Computed values

## trigonal La3TeI7 (space group P3m1, no. 156)
HSE06 results
calculated band gap: 3.07 eV

## Cs2TiSnW2O8(AsO4)2 (space group P1)
r²SCAN results
calculated band gap: 3.48 eV

## hexagonal AlIrO3 (space group P63/mmc, no. 194)
HSE06 results
calculated band gap: 3.94 eV

## cubic Ba2CeTcO6 (space group Fm-3m, no. 225)
PBEsol results
calculated band gap: 0.17 eV

## cubic PtSeS (space group F-43m, no. 216)
HSE06 results
calculated band gap: 1.67 eV

## Cd2AuGaTe4 (space group I-42m)
HSE06 results
calculated band gap: 0.87 eV

## monoclinic TiNbVO6 (space group P21, no. 4)
HSE06 results
calculated band gap: 2.25 eV

## Ca2Ta2O7 (space group Imma)
G0W0 with spin-orbit coupling results
calculated band gap: 5.33 eV

## orthorhombic MgAlNOF6 (space group Ima2, no. 46)
HSE06 results
calculated band gap: 4.37 eV

## tetragonal ordered CdSe0.75S0.25 (space group I-42m, no. 121)
HSE06 results
calculated band gap: 1.61 eV

## La2W3O12 (space group P-421m)
r2SCAN0 results
calculated band gap: 7.09 eV

## perovskite lanthanum scandate
DD-RSH-CAM with spin-orbit coupling results
calculated band gap: 7.19 eV
lab value: band gap = 6.0 eV (onset of optical conductivity)

## cubic ZrAuGa (space group F-43m, no. 216)
HSE06 results
calculated band gap: 0.91 eV

## tetragonal CsAg4GaSnAs4Se12 (space group I-4, no. 82)
r2SCAN+rVV10 results
calculated band gap: 1.06 eV

## trigonal Tl2O (thallous oxide) (space group P-3m1, no. 164)
HSE06 with spin-orbit coupling results
calculated band gap: 0.91 eV

## tetragonal HfGeO4 (hafnium germanate) (space group I41/amd, no. 141)
HSE06 results
calculated band gap: 6.26 eV